Simulation summary

When Al2GaN3 (alloy, P63mc) is measured, the band gap is 4.87 eV (film, optical transmittance and reflectance).
Task: estimate the DFT-PBEsol result for Al₂GaN₃ in #71 (using the Sc₂GaN₃ cell parameters).
Answer: calculated band gap 1.15 eV